Simulation summary

DFT (r2SCAN) run on SnGaScMgN4 (Pm) finished: calculated bandgap = 1.67 eV
GW (G0W0@PBE) run on Al3AsSb2 (P3m1), (10-10)-plane biaxial strain: -3% finished: calculated bandgap = 0.94 eV
DFT (LDA) run on rhombohedral indium monoselenide (remark: doubtful: the gap is so narrow that the bands may be crossed or inverted) finished: calculated bandgap = 0.10 eV; vs measured: band gap 1.26 eV (300 K, Photoluminescence)
DFT (LDA) run on Sn2PbZrO6 (Fm-3m) finished: calculated bandgap = 1.78 eV
revPBE run on Mo3InSe3 (P63/m), -3% biaxial strain in the (0001) plane, other dimensions held finished: calculated bandgap = 0.00 eV; vs measured: unstrained Mo3InSe3 (P63/m): band gap 0 eV (a metal, no gap)
HSE06@PBE run on Sn2GeSiO8 (I-4) finished: calculated bandgap = 3.40 eV
HSE06@PBE run on Ta2YLaO8 (P2), applied [010]–[100] shear of +1.5% finished: calculated bandgap = 5.86 eV
HSE06@PBE run on ZrGeO4 (zirconium germanate) (I4_1/a), (110)-plane biaxial strain: +1.2% finished: calculated bandgap = 5.87 eV